We ran PET-OMAD-S (machine-learned potential) on LaRhGa3 in I4mm and found that its mean atomic volume is 19 Å^3/atom.
When TaIrTiAl in No. 216 is calculated with GGA-PBEsol (remark: not the ground state), the mean atomic volume is 15 Å^3/atom.
When MgTaAu$_2$ in No. 47 is calculated with r²SCAN, the mean atomic volume is 17 Å^3/atom.
When Y$_2$C$_3$N$_6$ in No. 12 (-3% biaxial strain in the (001) plane) is calculated with HSE, the longest C–neighbour distance in the first coordination sphere is 1.238 Å and the strain component in the direction normal to (001) is 1.107 %.
When ordered Ta$_{0.25}$Nb$_{0.75}$Pd$_2$ in No. 12 is calculated with GGA-PBEsol, the bulk modulus B is 225 GPa.
When IrRh in No. 187 is calculated with AM05, the lowest zone-center optical phonon frequency (negative if imaginary) is 148.9 1/cm.
We ran GW (G0W0@HSE06) on AgPO3 in C2/m and found that its calculated smallest valence-to-conduction band gap at the same k-point is 2.831 eV.
When Bi$_{12}$SnO$_{20}$ in No. 197 (-3.6% uniaxial strain along [111]) is calculated with HSE, the calculated E$_{gap}$ is 3.6 eV. In the lab, unstrained Bi12SnO20 (I23) shows a band gap of 2.86 eV (powder, 295 K, diffuse reflectance).
When In$_4$N$_3$As in No. 156 (-2.4% uniaxial strain along [0001]) is calculated with SOGGA, the elastic strain energy is 4.717 meV per atom and the uniaxial stress σ (positive in tension) is -3.299 GPa.
When HfTa$_2$VC$_2$ in No. 6 is calculated with r2SCAN-L, the density of states within about 0.2 eV of the Fermi energy is 0.612 states/eV per atom.
When Sc$_2$TiN in No. 71 is calculated with HSE03, the density of states within about 0.2 eV of the Fermi energy is 0.507 states/eV per atom and the average Fermi velocity is 3.371 10⁵ m/s.
When CrB-type YCo is calculated with optB88-vdW+SOC, the density of states within about 0.2 eV of the Fermi energy is 1.081 states/eV per atom.
We ran r2SCAN+rVV10 on PbZrO$_3$ in No. 148 (on the lattice of CaZrO3) and found that its calculated smallest valence-to-conduction band gap at the same k-point is 3.208 eV.
When Mo in Im-3m (+1.5% uniaxial strain along [001]) is calculated with GGA-PBEsol, the calculated E$_{gap}$ is 0.0 eV. As measured, unstrained Mo (Im-3m) has a band gap of 0 eV (a metal, no gap).
When AgAlP$_2$Se$_5$S in No. 1 is calculated with LDA, the enthalpy of formation is -0.3 eV atom⁻¹.
We ran SCAN on TaGaAl$_2$ in No. 139 and found that its enthalpy of formation is -0.4 eV atom⁻¹.